Computed values

With LDA (VWN), we obtain for Co2SiGe [P4/mmm, #123] (uniaxial strain ∥ [110]: +2%) an electronic DOS in a window of about ±0.2 eV centered on the Fermi energy of 0.885 states/eV per atom, a mean carrier speed at the Fermi energy of 2.946 10⁵ m/s, a degree of spin polarisation around EF of -40.57 % and a maximum local spin moment of 0.466 μ_B.

With DFT-PBE, we obtain for BaCaRu2O6 [Imm2, #44] a density of 6.262 g/cm3, a mean distance to the closest neighbouring atom of 2.107 Å, a unit-cell edge length a of 5.651 Å, a unit-cell parameter b of 7.903 Å, a lattice parameter c of 5.647 Å and a ⟨dNN⟩ (Ca site, 12-fold coordination) of 2.820 Å.

With PET-OMAD-S (machine-learned potential), we obtain for ZrTi2Zn2Sn2 [Fmmm, #69] (ε_biax = -3% in the (010) plane, all other strains zero) a strain energy per atom of 29.26 meV per atom and a mean in-plane normal stress in the tension-positive convention of -9.421 GPa.

With PW91, we obtain for a two-dimensional structure of tantalum disulfide (ε_biax = +2.4% in plane) a calculated energy band gap of 0.00 eV.

Calculations on SnCSi2S8 [P3m1, #156] with SevenNet-l3i5 (machine-learned potential) yield a formation enthalpy of 0.15 eV atom⁻¹.

Calculations on In2CuSn [P3m1, #156] with DFT-PBE yield a unit-cell edge length a of 3.462 Å, a lattice parameter c of 9.174 Å, a density of 7.184 g/cm3 and a mean distance to the closest neighbouring atom of 2.888 Å.

Calculations on Au3Cu [Pm-3m, #221] (under uniaxial strain of +2% in the [001] direction, other dimensions fixed) with r2SCAN+D4 (remark: doubtful) yield an electronic DOS in a window of about ±0.2 eV centered on the Fermi energy of 0.318 states/eV per atom.

With DFT-PBEsol, we obtain for RbLaS2 [R-3m] (+1.2% biaxial strain in the (10-10) plane) a static dielectric constant of 13.0.

With DFT (LDA), we obtain for Pb2NbSnO6 [P4/mmm, #123] an electronic DOS in a window of about ±0.2 eV centered on the Fermi energy of 0.341 states/eV per atom.

Calculations on Fe3Pt3PdNi5 [Pm, #6] (uniaxial strain ∥ [100]: +0.5%) with EAM (force field) yield a volume per atom of 12.2 Å3/atom.

With DFT-PBEsol, we obtain for NiCuAl2 [P4/mmm, #123] ((001) biaxial strain, ε = +1.2%) a unit-cell edge length a of 2.927 Å, a lattice parameter c of 5.757 Å, a density of 5.931 g/cm3, a mean distance to the closest neighbouring atom of 2.505 Å, a d_min(Cu–first shell) of 2.555 Å and a maximum distance from Cu to its first-shell neighbors of 2.555 Å.

With DFT-PBE, we obtain for a two-dimensional structure of Mn2PSbS6 a formation enthalpy of -0.33 eV atom⁻¹.

Calculations on MgCd2Zn2Te5 [C2/m, #12] with MACE-MPA-0 (machine-learned potential) (remark: without LO-TO splitting) yield a highest phonon wavenumber at q = 0 (without LO–TO splitting) of 176 cm⁻¹.

Calculations on bcc tantalum with DFT-PBEsol yield an electronic DOS in a window of about ±0.2 eV centered on the Fermi energy of 1.305 states/eV per atom, a mean carrier speed at the Fermi energy of 6.148 10⁵ m/s and a melting temperature Tm of 3007 K. When Ta (Im-3m) is measured, the melting point is 3269 K (commercially pure).

With HSE06@PBE, we obtain for PbCaSn2O6 [P4/mmm, #123] a calculated energy band gap of 2.94 eV.

With DFT-PBE, we obtain for a two-dimensional structure of In2Ga4Se3S3 (+6% uniaxial strain along the shortest lattice vector) (remark: doubtful) an E_vac − E_VBM of 5.90 eV.

Calculations on Ba5Bi3 [P63/mcm] (-1% uniaxial strain along [1-100]) with DFT-PBEsol yield a strain energy per atom of 0.681 meV per atom and a uniaxial tensile stress (negative in compression) of -0.499 GPa.

With DFT-PBE, we obtain for MnFePdNi [P4mm, #99] a total magnetic moment per atom of 1.88 μB per atom.

Calculations on Y4MnFe3Si4 [P-4m2, #115] with DFT-PBE yield a total magnetic moment per atom of 0.24 μB per atom.

With rev-vdW-DF2, we obtain for W2MoGe3Si3 [Cm, #8] ((001) biaxial strain, ε = +1.5%) (remark: doubtful) an electronic DOS in a window of about ±0.2 eV centered on the Fermi energy of 0.166 states/eV per atom.

Calculations on BaSrHf2O6 [P4/mmm] (-1% biaxial strain in the (001) plane) with DFT-PBE yield a unit-cell edge length a of 4.124 Å, a lattice parameter c of 8.372 Å, a density of 7.906 g/cm3, a mean distance to the closest neighbouring atom of 2.238 Å, a d_min(Ba–first shell) of 2.916 Å and a maximum distance from Ba to its first-shell neighbors of 2.975 Å.

With GFN1-xTB (tight binding), we obtain for In3AlGa2N6 [P31m, #157] (uniaxial strain ∥ [0001]: +3%) a strain energy per atom of 5.371 meV per atom and a uniaxial tensile stress (negative in compression) of 3.859 GPa.

Calculations on α-alane (aluminum hydride) with HSE06@PBE yield a calculated min. direct gap of 3.375 eV. As measured, it has an optical gap of 3.72 eV (powder, UV-vis diffuse reflectance absorption edge).

Calculations on CuPt-ordered Ga2PAs [R3m] (+3% uniaxial strain along [0001]) with MACE-MPA-0 (machine-learned potential) yield a strain energy per atom of 7.303 meV per atom and a uniaxial tensile stress (negative in compression) of 3.502 GPa.

Calculations on 3C-silicon carbide [F-43m, #216] with DFT-PBE yield a calculated energy band gap of 1.37 eV. In experiments on it, the band gap is 2.2 eV (β (cubic, diamond-type)).

With DFT-r2SCAN, we obtain for ZrNb3N4 [R-3m, #166] (remark: doubtful) an electronic DOS in a window of about ±0.2 eV centered on the Fermi energy of 0.445 states/eV per atom.

With LAK, we obtain for Ge5SiN8 [I-4, #82] (remark: doubtful) a harmonic mean of the directional hole effective masses of 1.497 mₑ.

With DFT-PBE, we obtain for rock salt thallium bromide [Fm-3m, #225] a conduction-band effective mass of 0.34 mₑ. Experimentally, TlBr (cubic, Pm-3m) has an electron mass of 0.5 m_e (polaron).

With DFT-PBE, we obtain for WPbSi2O8 [Pmmm, #47] a volume per atom of 10.9 Å3/atom.

Calculations on Si9Ge3N16 [P1, #1] with DFT-PBE yield a Debye characteristic temperature from elastic data of 841.3 K.

With CHGNet 0.3.0 (machine-learned potential), we obtain for MgZn2O3 [P3m1, #156] a volume per atom of 12.4 Å3/atom.

Calculations on Sr4AlNbO8 [C2/m, #12] with DFT-r2SCAN (remark: doubtful) yield a harmonic mean of the directional hole effective masses of 3.377 mₑ.